When LiBaAl3N4 (P-1) is calculated with an estimate of Ce³⁺'s light (PBEsol ΔSCF and a learned potential's force constants), the estimated ΔE_Stokes(Ce³⁺) is 0.11 eV and the estimated FWHM of each of the two Ce³⁺ emission bands at 300 K is 137 meV.
When Ge5 Te9 Zn3 (P3m1, trigonal) is calculated with r2SCAN+rVV10, the enthalpy of formation is -0.16 eV atom⁻¹.
We ran r2SCAN meta-GGA on the (100) surface of FeRh3 (Pm-3m) and found that its surface energy σ is 2.51 J/m2.
We ran G0W0 from r2SCAN (with r2SCAN's spin-orbit coupling added) on Cl2 Cs1 O2 V1 (Pnma, orthorhombic) and found that its theoretical Eg^dir (G0W0+SOC) is 5.95 eV and its lowest direct bandgap relative to the fundamental bandgap (one-shot GW with spin-orbit interaction) is 0.00 eV.